Simulation summary

| crystal | space group | case | observed | functional | result |
|---|---|---|---|---|---|
| Zr2Mo2CN | I-4m2 | - | - | MACE-MPA-0 (machine-learned potential) | lowest optical phonon at the zone centre (negative if imaginary) -153.7 cm⁻¹ |
| calcite CaCO3 | R-3c | - | a = 4.989, c = 17.062 Å (calcite, 299 K, X-ray powder diffraction), density 2.71 g/cm³ (calcite, at STP) | r²SCAN | lattice constant a 5.021 Å; lattice constant c 16.96 Å; density 2.693 g/cm³; mean distance to the nearest neighbour 1.506 Å |
| WPdSi | F-43m | - | - | r²SCAN | lowest optical phonon at the zone centre (negative if imaginary) 163.8 cm⁻¹ |
| diamond-cubic Ge | Fd-3m | - | volume 22.63 Å³/atom (diffraction) | LDA | volume 21.9 Å³ per atom |
| CdCl2-type CdBr2 | R-3m | +1.5% uniaxial strain along [11-20] | - | PBE+D3(BJ) | energy relative to the unstrained cell 0.649 meV/atom; uniaxial stress, positive in tension 0.545 GPa |
| LuRu | Pm-3m | - | volume 18.45 Å³/atom (diffraction) | optB88-vdW | volume 18.3 Å³ per atom |
| cassiterite (SnO2) | - | started as Pnnm | shear modulus 101.7 GPa, Young's modulus 263 GPa (298 K), C11 261.7 GPa (cassiterite (rutile structure), 298 K), C12 177.2 GPa (single crystal), C13 155.5 GPa (cassiterite (rutile structure), 298 K) | PBEsol | shear modulus (Hill average) 88.16 GPa; Young's modulus (Hill average) 229.4 GPa; elastic constant C11 230.4 GPa; elastic constant C12 163.2 GPa; elastic constant C13 144.3 GPa |
| fcc Ag | - | - | volume 17.05 Å³/atom (293 K, diffraction) | r2SCAN+rVV10 | volume 17.0 Å³ per atom |
| ScAlP2 | P-4m2 | - | - | PET-MAD-S 1.6 (machine-learned potential) | lowest optical phonon at the zone centre (negative if imaginary) 113.8 cm⁻¹ |
| C | Fd-3m | -2% biaxial strain in the (001) plane | unstrained C (Fd-3m): volume 5.67 Å³/atom (293 K, diffraction) | Tersoff (force field) | volume 5.5 Å³ per atom |
| WGeC2 | P-4m2 | - | - | r²SCAN | resistivity times mean free path, ρλ (in the basal plane) 7.806 10⁻¹⁶ Ω m²; resistivity times mean free path, ρλ (along c) 11.36 10⁻¹⁶ Ω m² |
| ZrTi2HfN4 | P4mm | - | - | PBEsol | lowest optical phonon at the zone centre (negative if imaginary) 133.0 cm⁻¹; resistivity from phonons at 300 K (in the basal plane) 26.06 μΩ cm; resistivity from phonons at 300 K (along c) 25.97 μΩ cm; electron-phonon coupling constant λ 1.076; electrons' mean free path at 300 K 3.225 nm |
| NaLuS2 | C2/m | - | NaLuS2 (R-3m): volume 21.69 Å³/atom (300 K, diffraction) | LDA | volume 20.3 Å³ per atom |
| TaWMo2 | P2/m | - | - | PBEsol | volume 15.9 Å³ per atom |
| TiCuAl4 | I4/mmm | - | - | RPBE | density of states within about 0.2 eV of the Fermi level 0.873 states/eV per atom |
| scheelite-type CaMoO4 | - | - | C33 126 GPa (single crystal, 293 K), C44 36.9 GPa (single crystal, 293 K), Poisson's ratio 0.286 (tetragonal, single crystal, 298 K, Hill average of single-crystal constants, adiabatic, ultrasonic pulse), longitudinal speed of sound 5.601 km/s (tetragonal, single crystal, 298 K, Hill average of single-crystal constants, adiabatic, ultrasonic pulse), transverse speed of sound 3.066 km/s (tetragonal, single crystal, 298 K, Hill average of single-crystal constants, adiabatic, ultrasonic pulse), Debye temperature 432.8 K (298 K, from elastic constants, Hill average from single-crystal elastic constants, ultrasonic pulse) | PBEsol | elastic constant C33 126.8 GPa; elastic constant C44 33.00 GPa; Poisson's ratio (Hill average) 0.306; longitudinal speed of sound in a polycrystal 5.498 km/s; transverse speed of sound in a polycrystal 2.905 km/s; elastic Debye temperature 413.4 K |